Simulation summary

DFT-LDA gives KLaO2 (R-3m) (+1.2% biaxial strain in the (10-10) plane) a volume of 17.9 Å³/atom. Measurements on unstrained KLaO2 (R-3m) find a volume of 18.49 Å³/atom (diffraction).

DFT-LDA gives HfSnO4 (P-3m1) (-1% biaxial strain in the (0001) plane) a calculated band gap of 2.31 eV.

revPBE predicts that InGa3As2Sb2 (Pm) (remark: doubtful) has a density of states within about 0.2 eV of the Fermi level of 0.060 states/eV per atom.

HSE06@PBE predicts that a sheet of W2S3Se (+1.5% uniaxial strain along a shortest lattice vector) has a calculated band gap of 2.41 eV.

revTPSS predicts that FeCSe3 (R-3c) has a density of states within about 0.2 eV of the Fermi level of 0.384 states/eV per atom, a spin polarisation near the Fermi level of 17.20 % and a largest spin moment on one atom of 1.543 μB.

PET-OMat-S (machine-learned potential) predicts that IrCuAl2 (P4/mmm) has a shear modulus (Hill average) of 64.23 GPa, a Young's modulus (Hill average) of 169.9 GPa, an elastic constant C11 of 237.2 GPa, an elastic constant C12 of 110.5 GPa, an elastic constant C13 of 142.8 GPa and an elastic constant C33 of 174.6 GPa.

MACE-MPA-0+D3(BJ) (machine-learned potential) gives Mg2CdZn3O6 (Cm) a volume of 12.7 Å³/atom.

r2SCAN meta-GGA gives Sn2PbSi (P21/m) (on the lattice of Sn2GeSi) a mean distance to the nearest neighbour of 2.820 Å and a mean distance from the Pb site to its 4 nearest neighbours of 3.071 Å.

optB88-vdW gives tetragonal rutile stannic oxide (-0.8% uniaxial strain along [001]) (remark: without LO-TO splitting) a top optical phonon of 704 cm-1. Experimentally, unstrained SnO2 (rutile, P42/mnm) has a highest zone-centre phonon of 776 cm⁻¹ (B2g Raman).

DFT (PBEsol) predicts that LiPd (P-6m2) (+3% biaxial strain in the (10-10) plane, other dimensions held) has a lowest optical phonon at the zone centre (negative if imaginary) of 162.5 cm⁻¹.

DFT (PBE) predicts that Ba2ZrPbO6 (Fm-3m) has a static permittivity of 45.7.

DFT (PBEsol) gives rhombohedral nickel monosulfide a volume of 13.2 Å³/atom. Measurements on it find a volume of 14.02 Å³/atom (diffraction).

PBE+SOC gives Si3CGe2 (Imm2) a density of states within about 0.2 eV of the Fermi level of 0.081 states/eV per atom.

r2SCAN meta-GGA predicts that Ag3PbP7 (P21/m) has a mean distance from the Pb site to its 6 nearest neighbours of 2.882 Å.

DFT-LDA gives Rb2BaZnF6 (P4/mmm) a mean electron mass of 0.51 m_e.

DFT (PBE) predicts that Li2CaSi (P4/mmm) (P4/mmm order with 33% unlike pairs) has a density of 1.624 g/cm³ and a mean distance to the nearest neighbour of 2.767 Å.